At the hybrid DFT (HSE06) level, monoclinic hafnium dioxide [P21/c] shows a ΔEf of -3.64 eV atom⁻¹. In experiments on it, the formation enthalpy is -1144.7 kJ/mol (monoclinic, 298 K).
At the revPBE+D3 level, CrB-type HfPt shows a ΔEf of -1.06 eV atom⁻¹. Measurements on HfPt (Cmcm) find a formation enthalpy of -226 kJ/mol, or -1.171 eV/atom (experimental value quoted from Gachon et al.).